Calculated properties

With PBE0, we obtain for ordered Ge0.25Si0.75 [P-4m2] (biaxial ε∥ = +1.2%, (110) plane) a calculated band-gap energy of 1.64 eV.
In experiments on unstrained ZnGeN2 (Pna21), the band gap is 3.2 eV. With rSCAN, we obtain for ZnGeN2 [R-3m] (+1% biaxial strain in the (0001) plane) a calculated band-gap energy of 1.13 eV.
Measurements on unstrained KTaO3 (Pm-3m) find a band gap of 3.6 eV (powder, diffuse reflectance absorption spectroscopy). With HSE06@PBE, we obtain for cubic KTaO3 (biaxial ε∥ = -2.4%, (001) plane) a calculated band-gap energy of 3.95 eV.
Calculations on WMoB [P3m1] with r²SCAN yield a calculated band-gap energy of 0.00 eV.
With mBJ, we obtain for ordered Ga0.5Sc0.5N [R3m] (cell parameters taken from GaAlN2) a calculated band-gap energy of 4.33 eV.
In the lab, BAs (F-43m) shows a band gap of 1.82 eV (zincblende). Calculations on cubic BAs [F-43m] with GW (G₀W₀@PBE) yield a calculated band-gap energy of 1.77 eV.
Calculations on ordered InP0.75As0.25 [P-4m2] with HSE06@PBE yield a calculated band-gap energy of 1.07 eV.
Experiment gives YPtSb (F-43m) a band gap of 0.16 eV (high-temperature resistivity). Calculations on YPtSb [F-43m] with HSE06@PBE yield a calculated band-gap energy of 0.75 eV.